Computed values

| Crystal | Symmetry | Case | Method | Remark | Result | expt. |
|---|---|---|---|---|---|---|
| Ca4OCl6 | P6_3mc | - | hybrid DFT (HSE06) | - | calculated largest spacing between adjacent energy levels near the Fermi level 6.742 eV; calculated HOMO-LUMO energy gap ΔEHL 6.742 eV | - |
| SrBaSe2O6 | R-3 | - | hybrid DFT (HSE06) | - | calculated largest spacing between adjacent energy levels near the Fermi level 5.720 eV; calculated HOMO-LUMO energy gap ΔEHL 5.720 eV | - |
| CoAsTe | P2_13 | - | mBJ | - | calculated largest spacing between adjacent energy levels near the Fermi level 0.623 eV; calculated HOMO-LUMO energy gap ΔEHL 0.623 eV | - |
| indium aluminum phosphide (In2AlP3) | Pm | substitutional germanium impurity at the aluminum site (site 2 of 2), substituted fraction x = 1/4 | hybrid DFT (HSE06) | - | calculated largest spacing between adjacent energy levels near the Fermi level 0.866 eV; calculated HOMO-LUMO energy gap ΔEHL 0.000 eV | - |
| Ag2BeSiTe4 | I-4 | - | DFT-PBEsol | - | calculated largest spacing between adjacent energy levels near the Fermi level 0.854 eV; calculated HOMO-LUMO energy gap ΔEHL 0.854 eV | - |
| α-Bi2Se3 | - | substitutional iodine impurity at the selenium site (3-fold site), substituted fraction x = 1/21 | HSE06+D3(BJ) | - | calculated largest spacing between adjacent energy levels near the Fermi level 0.872 eV; calculated HOMO-LUMO energy gap ΔEHL 0.000 eV | undoped Bi2Se3 (tetradymite, R-3m): band gap = 0.27 eV (298 K) |
| MgZnO2 | Cmmm | F substituting for O (site 3 of 4), 1 in 12 | DFT (r2SCAN) | - | calculated largest spacing between adjacent energy levels near the Fermi level 1.958 eV; calculated HOMO-LUMO energy gap ΔEHL 0.000 eV | Mg0.5Zn0.5O (alloy): band gap = 4.5 eV (film, metastable solid solution) |
| ZrAg2Rb2Se2Te2 | C2 | - | HSE03 | - | calculated largest spacing between adjacent energy levels near the Fermi level 2.217 eV; calculated HOMO-LUMO energy gap ΔEHL 2.217 eV | - |
| Cd4Mg2S3Se3 | P3m1 | neutral vacant sulfur site (next to 3 Cd and 1 Mg), supercell of 36 atoms | r2SCANh | - | calculated largest spacing between adjacent energy levels near the Fermi level 2.138 eV; calculated HOMO-LUMO energy gap ΔEHL 2.138 eV | - |
| magnesium mercury zinc telluride (Mg2HgZn2Te5) | Imm2 | neutral antisite zinc on the magnesium sublattice, supercell of 30 atoms | GW (G₀W₀@r2SCAN) | - | calculated largest spacing between adjacent energy levels near the Fermi level 1.758 eV; calculated HOMO-LUMO energy gap ΔEHL 1.758 eV | - |
| CuLi6B4O10 | P1 | neutral vacant oxygen site (site 9 of 10), supercell of 42 atoms | DSH | doubtful | calculated largest spacing between adjacent energy levels near the Fermi level 2.532 eV | - |
| chalcopyrite InAgS2 | - | substitutional cadmium impurity at the indium site, substituted fraction x = 1/8 | DFT-PBEsol | - | calculated largest spacing between adjacent energy levels near the Fermi level 0.306 eV; calculated HOMO-LUMO energy gap ΔEHL 0.000 eV | undoped InAgS2 (chalcopyrite, I-42d): band gap = 1.9 eV (298 K, low-temperature form) |
| K2CaSnO4 | P2/m | S substituting for O (next to 1 Ca and 2 Sn), 1 in 16 | DFT-PBEsol | - | calculated largest spacing between adjacent energy levels near the Fermi level 1.994 eV; calculated HOMO-LUMO energy gap ΔEHL 1.994 eV | - |
| silver bismuth tungsten oxide (AgBiW2O8) | I-4 | - | DD-RSH-CAM | - | calculated largest spacing between adjacent energy levels near the Fermi level 5.021 eV; calculated HOMO-LUMO energy gap ΔEHL 5.021 eV | - |
| AgCNS | Pnnm | Hg substituting for Ag, 1 in 8 | GW (G₀W₀@r2SCAN) | - | calculated largest spacing between adjacent energy levels near the Fermi level 1.375 eV; calculated HOMO-LUMO energy gap ΔEHL 1.274 eV | AgCNS (C2/c): band gap = 3.4 eV (powder, nanostructure, diffuse reflectance) |
| CuPN2 | I-42d | substitutional tungsten impurity at the copper site, substituted fraction x = 1/8 | optPBE-vdW | doubtful | calculated largest spacing between adjacent energy levels near the Fermi level 0.979 eV | - |